## Cs2PdF6 (space group P-3m1, no. 164)
HSE06 results
calculated direct gap Eg,dir: 4.412 eV

## CuHg2InSe4 (space group I-4, no. 82), under biaxial strain of -0.5% in the (001) plane
HISS results
volume: 26.4 Å3/atom

## CoNi5 (space group P-6m2, no. 187)
WC results
magnetic moment per atom: 0.82 μB per atom

## TaMo6 (space group R-3m)
HSE06 results
remark: without LO-TO splitting
top zone-centre optical mode: 244 1/cm

## zinc pyroarsenate (space group C2/m, no. 12), lattice parameters set to Mn2As2O7 values
HSE06 results
calculated direct gap Eg,dir: 4.154 eV

## Sr2Ca2As2S (space group I4/mmm, no. 139)
PBEsol results
volume: 29.4 Å3/atom

## CaMg2PAs (space group P3m1)
vdW-DF3-opt1 results
volume: 22.0 Å3/atom

## HfNbV4 (space group F-43m, no. 216)
HSE12s results
remark: without LO-TO splitting
top zone-centre optical mode: 232 1/cm

## Ba2Ca3Bi2O2 (space group P-4m2)
HISS+SOC results
volume: 28.5 Å3/atom

## zincblende magnesium selenide
LDA results
volume: 25.3 Å3/atom

## NICl (space group P-1, no. 2)
r2SCAN+D4 results
volume: 32.1 Å3/atom

## Cs2Rb3AgO2Te (space group Pmm2, no. 25)
GAM results
isotropic shear modulus μ (Hill approximation): 5.52 GPa
polycrystalline Young's modulus (Hill): 15.00 GPa
highest phonon frequency at q = 0 for the cell used in the calculation: 450.3 1/cm
mixing energy relative to Cs5AgO2Te and Rb5AgO2Te in the P4/mmm structure: 4.977 meV/atom
Poisson's ratio (Voigt–Reuss–Hill average): 0.357
polycrystalline longitudinal sound velocity: 2.586 km/s

## MgHgSe2 (space group Pmn21)
PET-OMAD-S (machine-learned potential) results
volume: 27.4 Å3/atom

## Ca2NiAuIn4 (space group Amm2, no. 38)
r2SCAN results
unit-cell parameter a: 7.681 Å
b lattice parameter: 4.418 Å
unit cell dimension c: 10.63 Å
calculated density: 7.318 g/cm3
mean nearest-neighbor separation: 2.785 Å

## Co3Ag2Al (space group C2/m, no. 12)
PBEsol+SOC results
magnetic moment per atom: 0.76 μB per atom

## WVPd4 (space group P4/mmm, no. 123)
PET-OMAD-S (machine-learned potential) results
volume: 14.4 Å3/atom

## W2AuPd3 (space group Pmm2)
PET-MAD-S 1.6 (machine-learned potential) results
remark: without LO-TO splitting
top zone-centre optical mode: 216 1/cm

## CaNi4O8 (space group R-3m, no. 166), uniaxial strain ∥ [0001]: -1.5%
r2SCAN results
remark: without LO-TO splitting
top zone-centre optical mode: 642 1/cm

## RuPt (space group P4/mmm, no. 123)
r2SCAN results
density of electronic states g(E) within roughly 0.2 eV on either side of the Fermi level: 1.358 states/eV per atom
mean Fermi velocity ⟨vF⟩: 4.935 10⁵ m/s

## cyclohexasulfur (sulfur)
rVV10 results
volume: 23.1 Å3/atom
experiment: volume 23.56 Å³/atom (183 K, diffraction)

## Ba3SrHf2Se4S4 (space group P1)
MACE-MPA-0 (machine-learned potential) results
isotropic shear modulus μ (Hill approximation): 11.29 GPa
polycrystalline Young's modulus (Hill): 29.82 GPa
highest phonon frequency at q = 0 for the cell used in the calculation: 367.6 1/cm
mixing energy relative to Ba3SrHf2S8 and Ba3SrHf2Se8 in the C2 structure: -3.595 meV/atom
Poisson's ratio (Voigt–Reuss–Hill average): 0.321
polycrystalline longitudinal sound velocity: 3.014 km/s

## B2 MnPd
PBEsol+DMFT results
remark: not the ground state
largest long-lived d-shell local moment in the paramagnetic state: 3.980 μB
largest equal-time local magnetic moment of any d shell: 4.056 μB

## ZrSi2C3 (space group Imm2), -1.2% biaxial strain in the (100) plane
PBEsol results
calculated direct gap Eg,dir: 0.202 eV

## NbNiAl2 (space group Pmmn, no. 59), lattice parameters set to NbNiCu2 values
HSEsol results
density of electronic states g(E) within roughly 0.2 eV on either side of the Fermi level: 0.434 states/eV per atom